{"formula": "MgLa2Al7", "sg": "P-4m2", "case": "Pb substituting for Al (site 2 of 5), 1 in 28", "xc": "MN12-SX", "density of states within about 0.4 eV of the Fermi level [states/eV per atom]": 0.406}
{"formula": "Hf5Ru4Co", "sg": "P4/mmm", "xc": "HISS", "density of states within about 0.2 eV of the Fermi level [states/eV per atom]": 0.182}
{"formula": "rutile-type iridium oxide", "case": "(101) slab, 7.7 Å thick", "xc": "r2SCAN+D3(BJ)", "work function [eV]": 5.28}
{"formula": "SnV₄C₂Se", "sg": "P-6m2", "case": "(11-20) slab, 6.2 Å thick", "xc": "rev-vdW-DF2", "remark": "doubtful: it includes the strain energy of another functional's geometry", "surface energy [J/m²]": 2.12}
{"formula": "CoPTe", "sg": "Pca2₁", "case": "(010) slab, 17.4 Å thick", "xc": "MACE-MPA-0 (machine-learned potential)", "surface energy [J/m²]": 0.46}
{"formula": "YAP (yttrium orthoaluminate)", "xc": "DFT (PBEsol)", "volume [Å³ per atom]": 10.1, "lab value": "YAlO3 (P63/mmc): volume = 12.34 Å³/atom (diffraction)"}
{"formula": "Mo₄ZrY", "sg": "F-43m", "case": "neutral V_Y center, pure-element reservoirs, 24-atom supercell", "xc": "rMS-RPBEl", "defect formation energy [eV]": 4.93}
{"formula": "HgSn₂Pb₃Te₆", "sg": "Pm", "case": "Sb_Te center (next to 5 Pb and 1 Sn), substituted fraction x = 1/12", "xc": "r2SCAN+SOC", "remark": "doubtful: it includes the strain energy of another functional's geometry", "substitution energy [eV]": 1.01}
{"formula": "AgSeO₃", "case": "neutral Se_Ag center in a sheet, supercell size: 20 atoms", "xc": "HISS", "density of states within about 0.4 eV of the Fermi level [states/eV per atom]": 0.132}
{"formula": "NbOBr2", "sg": "P-1", "xc": "rev-vdW-DF2", "volume [Å³ per atom]": 22.9}
{"formula": "NiPd₂F₈", "sg": "C2/m", "case": "(100) slab, 4.5 Å thick", "xc": "WC", "remark": "not the ground state", "density of states within about 0.2 eV of the Fermi level [states/eV per atom]": 0.892, "spin polarisation near the Fermi level [%]": -41.54, "largest spin moment on one atom [μB]": 0.971}
{"formula": "K2IrBr6", "sg": "Fm-3m", "case": "neutral Ir vacancy, 36-atom cell, from the pure elements", "xc": "MS-B86bl", "remark": "doubtful: it includes the strain energy of another functional's geometry", "defect formation energy [eV]": 4.64}
{"formula": "Y3Ir7B2", "sg": "C2/m", "case": "neutral B vacancy, 36-atom cell, from the pure elements", "xc": "r2SCAN+SOC", "remark": "doubtful: it includes the strain energy of another functional's geometry", "defect formation energy [eV]": 1.58}
{"formula": "Ti₅Ge₃", "sg": "P-31m", "xc": "r2SCAN meta-GGA", "density of states within about 0.4 eV of the Fermi level [states/eV per atom]": 0.676}
{"formula": "GaBi₃O₆", "sg": "P2₁/c", "xc": "DFT (PBEsol)", "shortest distance between two atoms [Å]": 2.004}
{"formula": "NiCa₂N₂", "sg": "I4/mmm", "case": "O_N center, substituted fraction x = 1/12", "xc": "HSE06 hybrid DFT", "computed widest gap near the Fermi level [eV]": 2.043, "computed gap between filled and empty levels [eV]": 2.043, "net spin moment of the cell [μB]": 1, "largest spin moment on one atom [μB]": 1.320}
{"formula": "BaYMnS4", "sg": "P21/m", "case": "neutral Mn-on-Y antisite, 28-atom cell, from the pure elements", "xc": "BEEF-vdW", "remark": "doubtful: it includes the strain energy of another functional's geometry", "defect formation energy [eV]": 4.54}
{"formula": "ZnCdMg₂O₄", "sg": "P4/mmm", "case": "neutral V_Cd center, supercell size: 32 atoms", "xc": "DFT-LDA", "remark": "doubtful: the moment doesn't fit the electron count, so bands are partly filled on this k-mesh", "net spin moment of the cell [μB]": 0.895, "largest spin moment on one atom [μB]": 0.134}
{"formula": "VZr₃S₈", "sg": "R-3m", "xc": "rVV10", "lowest optical phonon at the zone centre (negative if imaginary) [cm⁻¹]": 28.87}
{"formula": "Al₄Pt₂Co", "sg": "C2/m", "xc": "MACE-MPA-0 (machine-learned potential)", "volume [Å³ per atom]": 14.9}
{"formula": "Cu₃RuO₆", "sg": "R-3", "case": "Mn_Ru center (site 1 of 2), substituted fraction x = 1/4", "xc": "r2SCAN meta-GGA", "lattice constant a [Å]": 8.658, "lattice constant c [Å]": 9.162, "mean distance from the doped site to its 6 nearest neighbours [Å]": 1.901, "change in volume per atom [%]": -1.484}
{"formula": "germanium disulfide", "sg": "I-42d", "case": "Ir_Ge center, 6.25% Ir-doped", "xc": "r2SCAN meta-GGA", "lattice constant a [Å]": 5.703, "lattice constant c [Å]": 8.948, "mean distance from the doped site to its 4 nearest neighbours [Å]": 2.234, "change in volume per atom [%]": 0.081}
{"formula": "YMn3Al2Ga2O12", "sg": "C2/m", "xc": "DFT (PBEsol)", "remark": "not the ground state; doubtful", "hole mass (harmonic mean over directions) [m_e]": 2.589}
{"formula": "Sn₄Ti₆Hf", "sg": "R-3m", "case": "(10-11) slab, 4.8 Å thick", "xc": "HISS", "work function [eV]": 4.05}
{"formula": "TiMoC", "sg": "R3m", "case": "N substituting for C (site 2 of 2), 1 in 8", "xc": "MACE-MPA-0 (machine-learned potential)", "substitution energy [eV]": -1.08}
{"formula": "CoFe₁₁", "sg": "P-6m2", "case": "Ga_Fe center (site 1 of 6), 9.09% Ga-doped", "xc": "DFT (PBEsol)", "lattice constant a [Å]": 2.462, "lattice constant c [Å]": 23.23, "mean distance from the doped site to its 12 nearest neighbours [Å]": 2.490, "change in volume per atom [%]": 3.466}
{"formula": "MnCaSb₂", "sg": "P4/nmm", "xc": "PBEsol+SOC", "remark": "not the ground state", "net moment [μB per atom]": 0.78}
{"formula": "V₂Ti₃N₄", "sg": "C2/m", "case": "(001) slab, 12.4 Å thick", "xc": "HSE12s", "density of states within about 0.2 eV of the Fermi level [states/eV per atom]": 0.299}
{"formula": "Al₄NiCo₂Ru", "sg": "P4/mmm", "case": "neutral V_Al center, supercell size: 32 atoms", "xc": "r2SCAN meta-GGA", "mean outward shift of the defect site's first shell of neighbours [Å]": -0.012, "largest shift of a host atom [Å]": 0.044}
{"formula": "CaSrPbBaTe₄", "sg": "P2/m", "xc": "TPSS", "volume [Å³ per atom]": 37.6}
{"formula": "Sr2AgGa3", "sg": "Fmmm", "case": "Zn substituting for Ga (site 1 of 2), 1 in 18", "xc": "vdW-DF-C09", "density of states within about 0.4 eV of the Fermi level [states/eV per atom]": 0.593}
{"formula": "RbWCl6", "sg": "R-3m", "case": "(11-20) surface, 4.7 Å film", "xc": "r2SCAN+SOC", "remark": "doubtful: it includes the strain energy of another functional's geometry", "surface energy [J/m²]": 0.06}